{"compound": "In2Al4As5Bi", "space_group": "P3m1", "system": "-1.5% biaxial strain in the (0001) plane", "method": "r2SCAN meta-GGA", "strain energy [meV/atom]": 5.402, "mean in-plane normal stress in the tension-positive convention [GPa]": -2.244}
{"compound": "Ag1 Al1 Mg2 Te4", "space_group": "I-42m, No. 121", "system": "(100)-plane biaxial strain: -1%", "method": "evGW@r2SCAN", "computed energy band gap [eV]": 3.3}
{"compound": "Ir4 Ni1 Rh5", "space_group": "P4/mmm, No. 123", "system": "uniaxial [001] strain of -1%", "method": "MACE-MPA-0 (machine-learned potential)", "cell volume per atom [Å³/atom]": 14}
{"compound": "Cd1 In1 Pd1 Pt1", "space_group": "Pmmm, No. 47", "method": "PET-OMAD-S (machine-learned potential)", "bulk modulus B0 [GPa]": 140}
{"compound": "Cs2CrClBr5", "space_group": "I4mm", "system": "+1.2% biaxial strain in the (001) plane", "method": "rev-vdW-DF2+U", "computed energy band gap [eV]": 0.0}
{"compound": "H2 Mg2 O3", "space_group": "P-3m1, No. 164", "method": "QSGW", "computed Eg^dir [eV]": 8.226}
{"compound": "Ni2 Si2 Zr1", "space_group": "I4/mmm, No. 139", "system": "sheared by +4.5% between the [100] and [001] axes", "method": "HSE06 hybrid DFT", "computed energy band gap [eV]": 0.0}
{"compound": "Fe7 Ni3", "space_group": "C2/m, No. 12", "system": "uniaxial [001] strain of +1%", "method": "HISS", "magnetic moment per atom [μ_B/atom]": 2.3, "experimental value": "unstrained Fe0.7Ni0.3 (alloy, fcc, Fm-3m): saturation moment per atom = 1.16 μB (powder, 5 K, 5 μm single-crystal particles, magnetization curve extrapolation)"}
{"compound": "Cd1 S2 Sn1", "space_group": "P-3m1, No. 164", "method": "DFT (PBEsol)", "VRH shear modulus G [GPa]": 26.59, "Young's modulus (Voigt–Reuss–Hill average) [GPa]": 70.85, "elastic tensor component C11 [GPa]": 98.49, "elastic tensor component C12 [GPa]": 49.36, "elastic tensor component C13 [GPa]": 51.10, "elastic tensor component C33 [GPa]": 141.6}
{"compound": "N4 Nb1 Ru1 Ti2", "space_group": "P-6m2, No. 187", "method": "HSE06 hybrid DFT", "computed energy band gap [eV]": 0.0}
{"compound": "lanthanum orthoniobate", "space_group": "I41/amd, No. 141", "method": "SevenNet-l3i5+D3(BJ) (machine-learned potential)", "enthalpy of formation [eV/atom]": -3.1}
{"compound": "ordered PbGe0.5Si0.5", "space_group": "R3m, No. 160", "method": "r2SCAN meta-GGA", "ρ_calc [g/cc]": 6.941, "avg. NN distance rNN [Å]": 2.645, "lattice parameter a [Å]": 4.383, "unit-cell edge length c [Å]": 44.45, "average distance from the Pb site to its 4 nearest neighbors [Å]": 2.822}
{"compound": "Mo6 Nb3 Ta1 W2", "space_group": "Immm, No. 71", "method": "SOGGA", "density of electronic states g(E) within roughly 0.4 eV on either side of the Fermi level [states/eV per atom]": 0.523}
{"compound": "NiAgCu6", "space_group": "Pmm2", "system": "+1% biaxial strain in the (010) plane", "method": "r2SCAN meta-GGA", "cell volume per atom [Å³/atom]": 12}
{"compound": "tungsten(IV) sulfide", "space_group": "P-6m2, No. 187", "system": "(0001)-plane biaxial strain: +1.5%", "method": "r2SCAN+D3(BJ)", "directional harmonic mean hole mass ⟨1/mh*⟩⁻¹ [m_e]": 0.647, "strain energy [meV/atom]": 7.523, "mean in-plane normal stress in the tension-positive convention [GPa]": 4.335, "experimental value": "WS2 (single layer, P63/mmc): hole mass = 0.4 m_e (monolayer, film, 110 K, ARPES)"}
{"compound": "B4 Ta1 V1", "space_group": "Pmma, No. 51", "method": "DFT (PBEsol)", "frequency of the lowest Γ-point optical mode (negative values denote imaginary frequencies) [cm^-1]": 128.6}
{"compound": "Mo1 Se1 Te5 V2", "space_group": "Cm, No. 8", "method": "rVV10", "computed energy band gap [eV]": 0.0}
{"compound": "Ag2 Ba1 Cu1 F8", "space_group": "I-4, No. 82", "method": "MS-PBEl", "magnetic moment per atom [μ_B/atom]": 0.1}
{"compound": "TiWMn", "space_group": "I4mm", "method": "r2SCAN meta-GGA", "lattice parameter a [Å]": 2.998, "unit-cell edge length c [Å]": 9.409, "ρ_calc [g/cc]": 11.26, "avg. NN distance rNN [Å]": 2.573, "minimum distance from Ti to its nearest neighbors [Å]": 2.607, "maximum distance from Ti to its first-shell neighbors [Å]": 3.187}
{"compound": "Mg2 S2 Sn1 Te1", "space_group": "P3m1, No. 156", "method": "r2SCAN meta-GGA", "effective mass of electrons [m_e]": 0.44}
{"compound": "Pb7S5Se2", "space_group": "C2/m", "method": "r2SCAN meta-GGA", "cell volume per atom [Å³/atom]": 27}
{"compound": "Nb15 Ti1", "space_group": "Pm-3m, No. 221", "method": "r2SCAN meta-GGA", "lattice parameter a [Å]": 6.598, "ρ_calc [g/cc]": 8.333, "avg. NN distance rNN [Å]": 2.850, "minimum distance from Ti to its nearest neighbors [Å]": 2.870, "maximum distance from Ti to its first-shell neighbors [Å]": 2.870}
{"compound": "H1 I1 O1 Sr1", "space_group": "C2/m, No. 12", "system": "keeping the SrHOBr lattice", "method": "HSE06 hybrid DFT", "computed Eg^dir [eV]": 5.432}
{"compound": "LiTaO2", "space_group": "P3m1", "system": "P3m1 order with 25% unlike pairs", "method": "MACE-MPA-0 (machine-learned potential)", "total energy with respect to the P63/mmc-ordered phase [meV/atom]": 484.5}
{"compound": "Mn1 Ni7", "space_group": "Fm-3m, No. 225", "method": "MEAM (force field)", "cell volume per atom [Å³/atom]": 11}
{"compound": "La1 Pd1 Sb1", "space_group": "P63/mmc, No. 194", "method": "r2SCAN meta-GGA", "density of electronic states g(E) within roughly 0.4 eV on either side of the Fermi level [states/eV per atom]": 0.386}
{"compound": "Al6 As1 N5", "space_group": "R3, No. 146", "method": "PET-OMAD-S (machine-learned potential)", "bulk modulus B0 [GPa]": 158}
{"compound": "ordered ZrS1.25Te0.75", "space_group": "Pm, No. 6", "method": "rev-vdW-DF2", "cell volume per atom [Å³/atom]": 26}
{"compound": "zirconium nitride bromide", "space_group": "R-3m, No. 166", "method": "r2SCAN+D3(BJ)", "lattice parameter a [Å]": 3.641, "unit-cell edge length c [Å]": 29.28, "ρ_calc [g/cc]": 5.487, "avg. NN distance rNN [Å]": 2.392, "experimental value": "a = 3.64, c = 29.27 Å (single crystal, single-crystal X-ray diffraction)"}
{"compound": "Y4AuAsSe2", "space_group": "P2/m", "method": "OFR2", "remark": "doubtful: it includes the strain energy of another functional's geometry", "enthalpy of formation [eV/atom]": -1.6}
{"compound": "Co3 Fe2 Zn1", "space_group": "P-3m1, No. 164", "method": "DFT (PBEsol)", "ρ_calc [g/cc]": 8.899, "avg. NN distance rNN [Å]": 2.399, "lattice parameter a [Å]": 3.960, "unit-cell edge length c [Å]": 9.727, "average distance from the Zn site to its 8 nearest neighbors [Å]": 2.442}
{"compound": "Mg3CdZnSeTe4", "space_group": "Cm", "method": "DD-RSH-CAM", "computed energy band gap [eV]": 2.7}